DFT results

Within PET-OMat-S (machine-learned potential), MnVAs2 [P-3m1] (remark: without LO-TO splitting) is found to have a top optical phonon of 268 cm⁻¹. Within WC, HfSiC2 [P3m1] (remark: doubtful) is found to have a hole mass (harmonic mean over directions) of 1.251 m_e. HfZrTi2O8 [Pm] (+2% uniaxial strain along [001], other dimensions held) was studied in DFT-PBEsol, where its mean distance to the nearest neighbour equals 1.897 Å, its shortest distance from Zr to its first shell of neighbours equals 1.977 Å and its longest distance from Zr to its first shell of neighbours equals 2.133 Å. Within MACE-MPA-0 (machine-learned potential), InGa7PAs7 [Cm] is found to have a volume of 24.1 Å³ per atom. Within DFT-PBE, AuZn [Pm-3m] (on the lattice of CuZn) is found to have a bulk modulus of 342 GPa. K3Ta2NbO9 [P4/mmm] (+2.25% shear strain between [100] and [001]) was studied in DFT (r2SCAN), where its mean electron mass equals 0.44 electron masses. Within WC, Tl2InBr3 [Cmmm] is found to have an energy of formation of -0.95 eV per atom. LiPb [P4/mmm] was studied in DFT-PBEsol (remark: doubtful: the k-mesh, or the interpolation on it, may be too coarse), where its elastic constant C11 equals 56.56 GPa, its elastic constant C12 equals 26.30 GPa, its elastic constant C13 equals 29.38 GPa and its elastic constant C33 equals 44.66 GPa. WMo3Se8 [P-6m2] (+1% uniaxial strain along [1-100], other dimensions held) was studied in PBE+D3(BJ) (remark: without LO-TO splitting), where its top optical phonon equals 348 cm⁻¹. Experimentally, SnO (P4/nmm) has a bulk modulus of 35 GPa (powder, energy-dispersive X-ray diffraction under pressure). romarchite (SnO) was studied in rVV10, where its bulk modulus equals 39 GPa. Within revPBE, GaVC2 [P3m1] is found to have a volume of 12.8 Å³ per atom. Co4GeSi3 [R3] (at 8 GPa) was studied in revPBE, where its theoretical band gap equals 0.00 eV. Within MACE-MPA-0 (machine-learned potential), W2TiVO8 [Cm] (remark: without LO-TO splitting) is found to have a top optical phonon of 610 cm⁻¹. Within optB88-vdW, Cr2Bi [I4/mmm] (remark: doubtful: it includes the strain energy of another functional's geometry) is found to have an energy of formation of 0.75 eV per atom. As2P5I3 [Cm] (at 8 GPa) was studied in DFT (LDA), where its density of states within about 0.2 eV of the Fermi level equals 0.336 states/eV per atom. MnGa4 [Im-3m] was studied in DFT-PBEsol, where its net moment equals 0.00 μB per atom. Within RPBE, SrPbTi2O6 [P4/mmm] (+2.4% biaxial strain in the (001) plane) is found to have a mean electron mass of 0.69 electron masses. Within DFT-PBEsol, In2GaAlN4 [P3m1] (+1.2% uniaxial strain along [0001]) is found to have a lattice constant a of 3.323 Å, a lattice constant c of 11.07 Å, a density of 5.997 g/cm³, a mean distance to the nearest neighbour of 1.996 Å, a shortest distance from N to its first shell of neighbours of 1.897 Å and a longest distance from N to its first shell of neighbours of 2.197 Å. Measurements on LiTaO3 (R3c) find a band gap of 4.7 eV. Within SCAN, ferroelectric LiTaO3 is found to have a theoretical band gap of 4.20 eV. Hg7S6Se [R3m] was studied in DFT (LDA), where its energy of formation equals -0.26 eV per atom. SbB3P4 [R3m] (at 3 GPa) was studied in DFT-PBE, where its volume equals 14.4 Å³ per atom. TaNbO5 [P2/m] was studied in HSE06@PBE, where its theoretical band gap equals 3.77 eV. Within PET-OMat-S (machine-learned potential), Mn3Pd [Pmm2] (remark: without LO-TO splitting) is found to have a top optical phonon of 249 cm⁻¹. BAs [F-43m] (on the lattice of BP) was studied in DFT (r2SCAN), where its hole mass (harmonic mean over directions) equals 0.217 m_e.